Simulation summary

At the DD-r²SCANH level, KScSiO4 (I-4) shows a calculated band gap of 8.33 eV.

According to r²SCAN+rVV10, Mn₅Sb₃O₁₆ (P1̄) has a calculated band gap of 0.00 eV.

At the HSE06 hybrid DFT level, Tl₃(CO₃)Cl (P6₃/mmc) shows a calculated band gap of 2.53 eV.

At the HSE06 hybrid DFT level, LuOCl (P4/nmm) shows a calculated band gap of 6.15 eV.

At the r²SCAN+U level, Zn3Fe3O8 (R-3m) shows a calculated band gap of 0.00 eV.

According to r²SCAN+rVV10, SeO₂ (Ama2) (spin polarisation off) has a calculated band gap of 3.68 eV.

According to r²SCAN+rVV10, RbI3 (Pa-3) has a calculated band gap of 2.13 eV.

At the r²SCAN+rVV10 level, Tl4CdTe3 (Ibam) shows a calculated band gap of 0.00 eV.

According to r2SCAN meta-GGA, Pt2SeBr2 (I-4m2) has a calculated band gap of 1.03 eV.

At the r2SCAN meta-GGA level, SrCaNb₂O₆ (Pmm2) shows a calculated band gap of 0.00 eV.

At the HSE06 hybrid DFT level, KOH (Cmc2₁) shows a calculated band gap of 5.73 eV.

According to HSE06 hybrid DFT, Rb₃As₂I₉ (P3̄m1) has a calculated band gap of 1.90 eV.

At the HSE06 hybrid DFT level, Li₁₄Si₃O₁₃ (C2) shows a calculated band gap of 6.60 eV.

According to r2SCAN meta-GGA, NiSiP₄ (P2/m) has a calculated band gap of 0.00 eV.

At the r²SCAN+U level, AgCr2OF5 (P4/mbm) shows a calculated band gap of 1.69 eV.

According to HSE06 hybrid DFT, AuAlS₂ (P3₂21) has a calculated band gap of 2.58 eV.

According to r2SCAN meta-GGA, ScPt₂Al (Pnma) has a calculated band gap of 0.00 eV.

According to r2SCAN meta-GGA, La₂BeCrO₆ (Fm3̄m) has a calculated band gap of 0.20 eV.

According to HSE06 hybrid DFT, Be₃OF₄ (Ima2) has a calculated band gap of 10.42 eV.

At the HSE06 hybrid DFT level, LiOH·2H₂O (P1) shows a calculated band gap of 6.85 eV.

At the r²SCAN+rVV10 level, Tl₆InAs₃ (P2₁/m) shows a calculated band gap of 0.00 eV.

According to HSE06 hybrid DFT, AgInTe₂ (Cmmm) has a calculated band gap of 0.72 eV. When AgInTe2 (I-42d) is measured, the band gap is 0.95 eV (photoconductivity).

According to r²SCAN+rVV10, IrO(OH) (Pmn2₁) has a calculated band gap of 1.78 eV.

At the DFT (PBEsol) level, YPt2Si2 (P4/nmm) shows a calculated band gap of 0.00 eV. Experiment gives YPt2Si2 (P4/nmm) a band gap of 0 eV (a metal, no gap).